Computed values

r2SCAN+D3(BJ) gives BiSbTe3 [P2/m] (at 1 GPa) (remark: without LO-TO splitting) a highest phonon wavenumber at q = 0 (without LO–TO splitting) of 164 cm^-1. In experiments on BiSbTe3 (alloy, R-3m) at ambient pressure, the highest zone-centre phonon is 155.5 cm⁻¹ (Raman). DFT-PBEsol gives Nb2SrBa3O9 [P-3m1] ([11-20] axis strained by +3%, remaining dimensions unchanged) a theoretical bandgap of 3.0 eV. hybrid DFT (HSE06) gives TlWOI2Br2 [C2/m] a theoretical bandgap of 0.0 eV. HSE06+D3(BJ) gives NS2O [P-1] (pressure: 4 GPa) a theoretical lowest direct bandgap of 3.113 eV. DFT-PBEsol gives CuSiNS [P63mc] a min. optical phonon freq. at Γ (imag. as negative) of -157.3 cm^-1. BEEF-vdW gives Ta2Au3 [P4/nmm] a heat of formation of 0.1 eV per atom. rev-vdW-DF2 predicts that ZrTiTe4 [P2/m] has an atomic volume of 28 Å^3/atom. LDA (VWN) gives CoSi [Pnma] (+1.2% (001) biaxial strain) a mean density of states in a window of roughly ±0.2 eV centred on E_F of 0.642 states/eV per atom.